Simulation summary

According to GLLB-SC, MgSnCd2O4 in Pmm2 ((001)-plane biaxial strain: +1.6%, cell clamped out of plane) has a computed minimum direct energy gap of 2.704 eV.

According to GGA-PBEsol, R-phase FeBiO3 has a ΔEf of -1.29 eV atom⁻¹.

According to GGA-PBE, α-AgSbS2 in C2/c (+1.5% uniaxial strain along [001], other dimensions held) has a reciprocal of the direction-averaged inverse hole effective mass of 0.998 m_0, a strain energy of 0.652 meV atom⁻¹ and a uniaxial stress (+ tensile, − compressive) of 0.628 GPa.

According to PET-OMat-S (machine-learned potential), HgCsSbSe3 in Cmc21 (+1% equibiaxial strain in (100)) has a volume of 34.7 Å³/atom.

According to PET-OMat-S (machine-learned potential), MnHf3 in P4/mmm has a bulk modulus of 113 GPa.

At the GGA-PBE level, VMoSi2 in Cmmm shows a N(EF) of 0.759 states/eV per atom and a Fermi velocity averaged over the Fermi surface of 4.729 10⁵ m/s.

According to GGA-PBEsol, Ga5N2As3 in C2 (-1% equibiaxial strain in (100)) has a volume of 17.1 Å³/atom.

According to HSE, α-AlCuCl4 (applied [001]–[110] shear of +3%) has a computed minimum direct energy gap of 4.641 eV. Experimentally, unstrained AlCuCl4 (P-42c) has an optical gap of 4.39 eV (powder, diffuse reflectance).

According to GGA-PBE, SnZn4SiO8 in I-4 has a computed energy band gap of 1.86 eV.

According to GGA-PBEsol, SnCoCuAg in F-43m (at p = 5 GPa) has a volume of 14.2 Å³/atom.

At the MACE-MPA-0 (machine-learned potential) level, Al2CS in P3m1 (-2.4% equibiaxial strain in (11-20)) shows a volume of 15.1 Å³/atom.

At the GW (G₀W₀@PBE) level, rock-salt NaBr in Fm-3m (at 3 GPa) shows a computed energy band gap of 6.94 eV. In the lab, NaBr (Fm-3m) at ambient pressure shows a band gap of 7.1 eV.

According to GGA-PBE, Ag2Cu3AuSn2 in Pm (+0.5% biaxial strain in the (001) plane) has a volume of 17.1 Å³/atom.

At the PBE+D3(BJ) level, GaInSSe in P3m1 (+2.4% equibiaxial strain in (0001)) shows a lowest optical-branch frequency at the BZ center (negative for an imaginary mode) of 22.20 1/cm.

According to GGA-PBEsol, AlCuNiCo in P4mm (cell parameters taken from PtNiCuAl) has a DOS within ~0.2 eV of EF of 0.984 states/eV per atom, a Fermi velocity averaged over the Fermi surface of 2.346 10⁵ m/s, a spin polarization near EF of -57.56 % and a maximum spin magnetic moment on a single atom of 1.613 μ_B.

At the GGA-PBEsol level, TiCo6SiGe5 in P6mm (under uniaxial strain of +1.5% in the [0001] direction) shows a lattice constant a of 4.904 angstrom, a c lattice constant of 7.732 angstrom, a volumetric mass density of 8.174 g/cc, a mean distance to the closest neighbouring atom of 2.427 angstrom, a min. Co–1NN distance of 2.389 angstrom and a longest Co bond length in the first coordination shell of 2.551 angstrom.

According to HSE06@PBE, In4Te3S in Cmmm (+0.8% biaxial strain in the (001) plane) has a computed minimum direct energy gap of 0.581 eV.

At the GGA-PBEsol level, B1 ZrC (at p = 15 GPa) shows a DOS within ~0.2 eV of EF of 0.148 states/eV per atom, a direction-averaged Drude plasma frequency of 3.329 eV and an orientationally averaged ρλ figure of merit of 28.96 10⁻¹⁶ Ω m².

At the r²SCAN level, NbTaAsP in Pmm2 ((001)-plane biaxial strain: +1.5%, cell clamped out of plane) (remark: doubtful) shows a DOS within ~0.2 eV of EF of 0.092 states/eV per atom.

According to GGA-PBEsol, spinel FeCr2S4 in Fd-3m (remark: not the ground state) has a net magnetic moment μ of 1.39 μ_B/atom. When it is measured, the saturation moment per atom is 0.2686 μB (normal spinel, single crystal, 4.2 K, SQUID magnetometry).

At the r²SCAN level, NaBiHf2O6 in R3 (on the lattice of NaBiTi2O6) shows a mean distance to the closest neighbouring atom of 2.039 angstrom and a d_avg (Hf site to first-shell neighbours) of 2.013 angstrom.

At the GGA-PBE level, Al2AgCuCl8 in P-4 shows a ΔEf of -1.22 eV atom⁻¹.

At the GGA-PBEsol level, Al2AsSb in R3m shows a lattice constant a of 4.182 angstrom, a c lattice constant of 41.07 angstrom, a volumetric mass density of 4.014 g/cc and a mean distance to the closest neighbouring atom of 2.526 angstrom.

At the HSE level, In6P3As2Sb in P1 shows a computed energy band gap of 0.47 eV.